IrNaTe2 (P63/mmc); DFT-r2SCAN (remark: without LO-TO splitting); highest Γ-point phonon frequency 180 cm⁻¹
MnMg4Se2Te3 (Imm2), same cell size and shape as Cd4MnSe2Te3; PET-OMat-S (machine-learned potential) (remark: without LO-TO splitting); highest Γ-point phonon frequency 275 cm⁻¹
B11 AgTi (P4/nmm), +0.8% uniaxial deformation along [110]; DFT-HSE06 (remark: without LO-TO splitting); highest Γ-point phonon frequency 317 cm⁻¹
PdBaGe3 (I4mm); DFT-PBEsol (remark: without LO-TO splitting); highest Γ-point phonon frequency 205 cm⁻¹
InAgYCa (F-43m); PET-MAD-S 1.6 (machine-learned potential) (remark: without LO-TO splitting); highest Γ-point phonon frequency 188 cm⁻¹
palladium diselenide (Pa-3), at a pressure of 16 GPa; DFT-r2SCAN (remark: without LO-TO splitting); highest Γ-point phonon frequency 233 cm⁻¹ [experiment: PdSe2 (orthorhombic puckered pentagonal layered, Pbca) at ambient pressure: highest zone-centre phonon 271.5 cm⁻¹ (300 K, Raman)]
ScYCa4S6 (C2/m); DFT-PBEsol (remark: without LO-TO splitting); highest Γ-point phonon frequency 303 cm⁻¹
ordered In0.4Ga0.6N (Imm2); DFT-PBEsol (remark: without LO-TO splitting); highest Γ-point phonon frequency 660 cm⁻¹
AlTi2HfB (P4/mmm); DFT-HSE06 (remark: without LO-TO splitting); highest Γ-point phonon frequency 718 cm⁻¹
Pd2PtMg (P4/mmm), +2% biaxial strain parallel to (001), zero out-of-plane strain; PET-OMat-S (machine-learned potential) (remark: without LO-TO splitting); highest Γ-point phonon frequency 241 cm⁻¹
ordered Sn0.5Ge0.5O2 (Pmmm), +3% uniaxial deformation along [100]; MACE-MPA-0 (machine-learned potential) (remark: without LO-TO splitting); highest Γ-point phonon frequency 798 cm⁻¹
GaAl2Sb3 (C222); DFT-PBEsol (remark: without LO-TO splitting); highest Γ-point phonon frequency 329 cm⁻¹
AuPd3 (I4/mmm); HSE12 (remark: without LO-TO splitting); highest Γ-point phonon frequency 195 cm⁻¹
Hf2C (P-3m1), same cell size and shape as Ta2C; BEEF-vdW (remark: without LO-TO splitting); highest Γ-point phonon frequency 637 cm⁻¹
RbAgSnCl6 (P312), on the lattice of CsAgSnCl6; DFT-PBEsol (remark: without LO-TO splitting); highest Γ-point phonon frequency 284 cm⁻¹
Cu3O (P-31m), at a pressure of 12 GPa; DFT-r2SCAN (remark: without LO-TO splitting); highest Γ-point phonon frequency 491 cm⁻¹
CaCs2H2F2 (I4/mmm), at a pressure of 4 GPa; PET-MAD-S 1.6+D3(BJ) (machine-learned potential) (remark: without LO-TO splitting); highest Γ-point phonon frequency 1141 cm⁻¹
BiCoS (Pmn21); DFT (LDA) (remark: without LO-TO splitting); highest Γ-point phonon frequency 355 cm⁻¹
AlB2N3 (Imm2), at a pressure of 6 GPa; DFT-r2SCAN (remark: without LO-TO splitting); highest Γ-point phonon frequency 975 cm⁻¹
TaTlLiKSe4 (I222); PET-OMAD-S+D3(BJ) (machine-learned potential) (remark: without LO-TO splitting); highest Γ-point phonon frequency 335 cm⁻¹
Cu2ScCaGe2 (P-3m1); DFT (LDA) (remark: without LO-TO splitting); highest Γ-point phonon frequency 257 cm⁻¹
LaZn2Al2 (P4/mmm), on the lattice of SrZn2Al2; MACE-MPA-0 (machine-learned potential) (remark: without LO-TO splitting); highest Γ-point phonon frequency 227 cm⁻¹
CoMnZrGe (F-43m), ε_biax = +3% in the (001) plane; DFT (LDA) (remark: without LO-TO splitting); highest Γ-point phonon frequency 251 cm⁻¹
Sc4Zr2Al2ON (I4/mmm), on the lattice of Sc4Zr2In2ON; DFT-r2SCAN (remark: without LO-TO splitting); highest Γ-point phonon frequency 515 cm⁻¹